Formula; Symmetry; Case; Method; Remark; Result; experiment
Heusler LiIrGa₂; -; -; GGA-PBEsol; -; a-axis length 6.014 angstrom; a = 6.032 Å (295 K, powder X-ray diffraction)
polar orthorhombic (Pca21) HfO2 with Ba on 3.12% of the cation sites and compensating vacancies on 1.56% of the O sites; -; (111) film at -3% biaxial strain, one quasi-random Hf31BaO63 cell; LDA; not checked against measurements; "a-axis lattice parameter 5.136 angstrom; cell length b 4.926 angstrom; lattice parameter c 4.966 angstrom"; -
hafnium-doped wurtzite Al₀.₇₅Sc₀.₂₅N (6.25% of the cation sites) with 2.08% compensating cation vacancies; -; (0001) film, -3% epitaxial strain, one Al₃₂Sc₁₂Hf₃N₄₈ SQS supercell; r²SCAN; not checked against measurements; "a-axis lattice parameter 3.178 angstrom; lattice parameter c 5.104 angstrom"; -
InP (indium phosphide); F4̄3m; -; GGA-PBEsol; -; a-axis length 5.879 angstrom; a = 5.869 Å (zincblende, table headed low temperature)
polar orthorhombic (Pca21) ZrO₂ with Te on 3.12% of the cation sites; -; stress-free, Zr₃₁TeO₆₄ SQS supercell, one configuration; HSE; not checked against measurements; "a-axis lattice parameter 5.280 angstrom; cell length b 5.065 angstrom; lattice parameter c 5.089 angstrom"; -
In-doped layered hexagonal AlN (33.3% of cation sites, layers held flat); -; wz (0001) in-plane lattice, ε∥ = -2%, 1 SQS, Al₃₂In₁₆N₄₈; r²SCAN; not checked against measurements; "a-axis lattice parameter 3.182 angstrom; lattice parameter c 5.412 angstrom"; -
(B, La)-codoped w-AlN with B on 8.33% and La on 8.33% of cation sites; -; stress-free, Al₄₀B₄La₄N₄₈ SQS supercell, one configuration; HSE; not checked against measurements; "a-axis lattice parameter 3.168 angstrom; lattice parameter c 4.971 angstrom"; -
intermetallic NbRh₃; Pm3̄m; -; RPBE; -; a-axis length 3.913 angstrom; a = 3.857 Å (diffraction)
cubic LaH₂; -; -; GGA-PBEsol; -; a-axis length 5.596 angstrom; a = 5.669 Å (X-ray powder camera)
rs-GaN with 4.17 cation% Ca and 4.17 cation% Hf; -; stress-free, Ga₄₄Ca₂Hf₂N₄₈ SQS supercell, one configuration; r2SCAN+rVV10; not checked against measurements; a-axis lattice parameter 4.259 angstrom; -
polar orthorhombic (Pca21) Hf₀.₅Zr₀.₅O₂ with C on 6.25% of the cation sites; -; stress-free, Hf₁₅Zr₁₅C₂O₆₄ SQS supercell, one configuration; LDA; not checked against measurements; "a-axis lattice parameter 5.191 angstrom; cell length b 5.006 angstrom; lattice parameter c 5.015 angstrom"; -
CaF₂ (calcium fluoride); Fm3̄m; CaF2-type; RPBE; -; a-axis length 5.608 angstrom; a = 5.45 Å
perovskite SrTiO3 with 1 Al for Ti and 1 interstitial H in 4 formula units; -; lowest arrangement found, stress-free, space group P1, pseudocubic axes a ≤ b ≤ c; LDA; not checked against measurements; "cell length a 3.809 angstrom; unit-cell dimension b 3.863 angstrom; c 3.869 angstrom; formula unit volume Vfu 56.93 Å^3; average bond angle at the anions bridging octahedra 169.8 degrees; largest departure of a unit-cell angle from 90° 0.9 degrees"; -
Hf₀.₅Zr₀.₅O₂:Ca (Pca2₁, 3.12% cation-site substitution, 1.56% of O sites vacant for charge balance); -; (001) film, -1% epitaxial strain, one Zr₁₆Hf₁₅CaO₆₃ SQS supercell; LDA; not checked against measurements; "a-axis lattice parameter 5.147 angstrom; cell length b 4.951 angstrom; lattice parameter c 5.071 angstrom"; -
wurtzite Al0.67Sc0.33N with La on 16.7% of the cation sites; -; (0001) film at +2% biaxial strain, one quasi-random Al24Sc16La8N48 cell; r²SCAN; not checked against measurements; "a-axis lattice parameter 3.491 angstrom; lattice parameter c 5.054 angstrom"; -
cubic rocksalt (B1) Zn₀.₆₇Mg₀.₃₃O with 8.33% strontium substitution on the cation sublattice; -; stress-free, Zn₂₈Mg₁₆Sr₄O₄₈ SQS supercell, one configuration; r²SCAN; not checked against measurements; a-axis lattice parameter 4.340 angstrom; -